First-principles data

We ran r2SCAN on AgBaTe3Y [Cmcm, No. 63] and found that its bulk modulus is 38 GPa.
When AlRu [I41/amd, No. 141] is calculated with HSE06 (remark: doubtful: it includes the strain energy of another functional's geometry), the formation energy is -0.4 eV/atom. When AlRu (Pm-3m) is measured, the formation enthalpy is -109 kJ/mol (calorimetry).
We ran TM on CuZn2GaS4 [I-42m] and found that its formation energy is -0.7 eV/atom.
We ran MACE-MPA-0 (machine-learned potential) on AsBa3H3Mg3P2 [R3, No. 146] and found that its volume is 22 Å³/atom.